We ran PBEsol on nickeline (AsNi) (at 2 gigapascals) and found that its bulk modulus is 164 GPa. When orthorhombic GeO₈Pb₃ in #71 is calculated with PBEsol, the formation energy is -1.08 eV per atom. As measured, HgS (F-43m) has a volume of 25.05 Å³/atom (diffraction). We ran PBE on β-HgS and found that its volume is 27.0 Å³ per atom. Experimentally, CdO (Fm-3m) has a volume of 12.94 Å³/atom (diffraction). When CdO in Fm-3m is calculated with PET-OMAD-S (machine-learned potential), the volume is 13.0 Å³ per atom.